Computed values

When monoclinic Pb$_6$S$_5$ (#12) is calculated with r²SCAN, the volume is 27.8 Å³/atom.

We ran GGA-PBEsol on tetragonal ordered Mg$_{0.2}$Zn$_{0.8}$Se (#82) and found that its volume is 23.1 Å³/atom.

We ran r²SCAN on Al2NP (Pmc21) (at 4 GPa) and found that its volume is 14.3 Å³/atom.

We ran MACE-MPA-0 (machine-learned potential) on Sc2TiGeC (P4/mmm) and found that its volume is 16.6 Å³/atom.

We ran GGA-PBEsol on triclinic ordered Y$_2$Se$_{0.5}$S$_{2.5}$ (#2) and found that its volume is 25.6 Å³/atom.

When tetragonal Zr$_4$ZnSn (#97) is calculated with PET-OMat-S (machine-learned potential), the volume is 21.7 Å³/atom.

When rhombohedral ordered Ga$_{0.6}$Al$_{0.4}$P$_{0.8}$Sb$_{0.2}$ (#160) is calculated with SOGGA, the volume is 21.6 Å³/atom.

We ran HSE06 on tetragonal Ta$_2$NbC$_2$Si (#107) and found that its volume is 13.9 Å³/atom.

We ran HSE06 on rhombohedral NiCd$_2$Zn$_3$O$_6$ (#146) and found that its volume is 13.2 Å³/atom.

When 2H-BaNiO3 (P6_3/mmc) (biaxial ε∥ = +1%, (0001) plane) is calculated with PET-OMAD-S (machine-learned potential), the volume is 13.2 Å³/atom. Measurements on unstrained BaNiO3 (P63/mmc) find a volume of 13.20 Å³/atom (diffraction).

When tetragonal MgY$_2$Au (#123) is calculated with OFR2, the volume is 24.3 Å³/atom.

When hexagonal YPt$_2$Ga$_3$ (#191) is calculated with PET-MAD-S 1.6 (machine-learned potential), the volume is 17.5 Å³/atom.

When CuPt-ordered GaAs$_{0.5}$Sb$_{0.5}$ (+1.5% biaxial strain in the (0001) plane) is calculated with LDA, the volume is 25.6 Å³/atom.

We ran r²SCAN on rutile NbO$_2$ (at 2.5 GPa) and found that its volume is 11.7 Å³/atom. Experimentally, NbO2 (I41/a) at ambient pressure has a volume of 11.71 Å³/atom (diffraction).

We ran r²SCAN on tetragonal Ti$_4$PtLi (#123) (-0.8% biaxial strain in the (110) plane) and found that its volume is 16.6 Å³/atom.

We ran HSE12s+SOC on orthorhombic Pb$_4$SnS$_3$Se$_2$ (#44) (-1% biaxial strain in the (100) plane) and found that its volume is 27.0 Å³/atom.

When Ga2AlSb3 (I-4m2) (+2.4% uniaxial strain along [100]) is calculated with GGA-PBEsol, the volume is 29.2 Å³/atom.

When HfAuAl (Amm2) is calculated with r²SCAN, the volume is 18.0 Å³/atom.

We ran MACE-MPA-0+D3(BJ) (machine-learned potential) on trigonal Cs$_3$Bi$_2$Cl$_9$ and found that its volume is 34.5 Å³/atom.

We ran r²SCAN on IrCuGa4 (I422) and found that its volume is 15.4 Å³/atom.

We ran HSE06 on monoclinic ZrPb$_2$ (#11) and found that its volume is 25.1 Å³/atom.

We ran HSE06 on Cu7Ge (Fm-3m) and found that its volume is 12.3 Å³/atom.

We ran GGA-PBEsol on KNaMg2As2 (P4mm) and found that its volume is 24.7 Å³/atom.

When hexagonal Mg$_2$TaAlB$_8$ (#191) is calculated with AM05, the volume is 9.1 Å³/atom.